Calculated properties

When Ge2Pb3C3Sn2 (R3m) is calculated with AM05, the ΔH_f is 0.96 eV/atom.

When MnP-type PdGe (Pnma) is calculated with SevenNet-l3i5 (machine-learned potential), the mean atomic volume is 16.7 Å³ per atom. As measured, it has a volume of 15.75 Å³/atom (diffraction).

We ran PET-OMat-S (machine-learned potential) on trigonal CoNi3GeSi (#156) and found that its stiffness matrix element C44 is 51.67 GPa, its Poisson's ratio (Voigt–Reuss–Hill average) is 0.370, its polycrystalline P-wave velocity is 5.737 km/s, its transverse acoustic velocity v_T in polycrystalline form is 2.609 km/s and its elastic-constant Debye temperature T_D is 390.2 K.

We ran DFT (PBEsol) on cubic Cd3ZnS4 (#215) (shear strain of +1.5% between the [001] and [110] directions) (remark: doubtful) and found that its static relative permittivity is 9.8.

We ran HSEsol on cubic Ba2SbTaO6 (#225) (at 2.5 GPa) and found that its calculated minimum direct band gap is 2.470 eV.

We ran SevenNet-0 (machine-learned potential) on tetragonal Ba2Hf2O5S (#139) and found that its ΔH_f is -3.06 eV/atom.

When tetragonal Sn2CGe (#115) (at 6 GPa) is calculated with PET-OMat-S (machine-learned potential) (remark: without LO-TO splitting), the ω_max(Γ) is 478 cm^-1.

When tetragonal VFePd3Ni3 (#115) is calculated with SevenNet-l3i5 (machine-learned potential), the lowest Γ-point phonon frequency excluding acoustic modes (imaginary reported as negative) is 68.71 cm^-1.

We ran HSE06 hybrid DFT on hexagonal Mg3BiPAs2 (#187) and found that its calculated E_gap is 0.00 eV.

We ran DFT-LDA on smithsonite (ZnCO3) (R-3c) (+1.5% uniaxial strain along [1-100]) and found that its calculated minimum direct band gap is 4.612 eV.

When cubic Laves phase ZrNi2 is calculated with DFT (PBEsol), the lowest Γ-point phonon frequency excluding acoustic modes (imaginary reported as negative) is 98.23 cm^-1.

We ran WC on orthorhombic WTiV2Si4 (#25) (under biaxial strain of -2.25% in the (100) plane, other dimensions fixed) and found that its calculated E_gap is 0.00 eV.

When diamond cubic Si (Fd-3m) is calculated with GW (G₀W₀@PBE), the calculated minimum direct band gap is 3.182 eV. In the lab, it shows a smallest direct gap of 3.45 eV (diamond, single crystal, onset of direct transitions).

When tetragonal SnGeS2 (#129) is calculated with r2SCAN meta-GGA, the calculated minimum direct band gap is 0.426 eV.

When tetragonal FePdPt2 (#123) is calculated with DFT (PBEsol) (remark: not the ground state), the calculated density is 16.14 g/cc, the mean nearest-neighbor separation is 2.717 angstrom, the lattice constant a is 3.852 angstrom, the c-axis lattice parameter is 3.832 angstrom and the mean bond length between the Pt site and its 12 nearest neighbours is 2.719 angstrom.

When chalcopyrite silver gallium telluride is calculated with MACE-MPA-0 (machine-learned potential), the mean atomic volume is 31.8 Å³ per atom. As measured, AgGaTe2 (I-42d) has a volume of 29.51 Å³/atom (diffraction).

We ran DFT (PBE) on tetragonal Na3AsSe4 (#114) (+2.25% (001) biaxial strain) and found that its calculated minimum direct band gap is 0.490 eV.

When monoclinic W4Mo3 (#12) (uniaxially strained by -0.75% along [001]) is calculated with PET-OMat-S (machine-learned potential), the total energy per atom referenced to zero strain is 0.989 meV per atom and the uniaxial stress σ (positive in tension) is -2.650 GPa.

When trigonal GaAlN2 (#156) is calculated with DFT (PBEsol), the lattice constant a is 3.146 angstrom, the c-axis lattice parameter is 20.37 angstrom, the calculated density is 4.743 g/cc and the mean nearest-neighbor separation is 1.910 angstrom.

We ran DFT (PBEsol) on tetragonal TaP4 (#123) and found that its mean atomic volume is 16.4 Å³ per atom.

When tetragonal ZnHgI4 (#115) is calculated with PET-OMat-S+D3(BJ) (machine-learned potential) (remark: without LO-TO splitting), the ω_max(Γ) is 196 cm^-1.

We ran PET-OMat-S (machine-learned potential) on Ca2LaTaO6 (I4/m) (remark: without LO-TO splitting) and found that its ω_max(Γ) is 799 cm^-1.

We ran DFT (PBEsol) on monoclinic Y2Sc2AlN5 (#8) (uniaxially strained by -3.6% along [100]) and found that its calculated E_gap is 0.32 eV.

When rhombohedral TaMoC2 (#166) (+1.2% (10-10) biaxial strain) is calculated with DFT (PBEsol), the density of states at the Fermi energy is 0.438 states/eV per atom, the mean carrier speed at the Fermi energy is 6.159 10⁵ m/s, the total energy per atom referenced to zero strain is 6.224 meV per atom and the ⟨σ_∥⟩ (tension positive) is 7.739 GPa.

When tetragonal InLiO (#123) is calculated with PW91, the density of states N(E) averaged over approximately E_F ± 0.4 eV is 0.180 states/eV per atom.

When rhombohedral FeNi (#166) is calculated with DFT (PBEsol), the net magnetization is 1.54 μB/atom. Experimentally, FeNi (alloy, Fm-3m) has a saturation moment per atom of 1.64 μB (magnetic induction).

We ran DFT (PBE) on monoclinic SrZrCo4Ge4 (#12) (under biaxial strain of +2.25% in the (010) plane, other dimensions fixed) and found that its density of states N(E) averaged over approximately E_F ± 0.2 eV is 0.678 states/eV per atom.

When CsSnCl2Br perovskite (#123) (+3% (001) biaxial strain) is calculated with DFT (PBEsol), the total energy per atom referenced to zero strain is 12.03 meV per atom and the ⟨σ_∥⟩ (tension positive) is 1.621 GPa.

We ran revPBE on rhombohedral HgPbSSe (#160) (remark: doubtful: it includes the strain energy of another functional's geometry) and found that its ΔH_f is -0.37 eV/atom.

When Be8NbCr3 (P3m1) is calculated with DFT (PBE), the mean atomic volume is 9.5 Å³ per atom.

When cubic SrGeCrNbO6 (#216) (at the lattice parameters of SrSnCrNbO6) is calculated with DFT (PBEsol), the maximum atom-resolved spin moment is 2.527 μ_B.

When Pb2ZrTiO6 (P4mm) (+2.4% biaxial strain in the (001) plane, other dimensions held) is calculated with r2SCAN+rVV10, the lowest Γ-point phonon frequency excluding acoustic modes (imaginary reported as negative) is -136.7 cm^-1.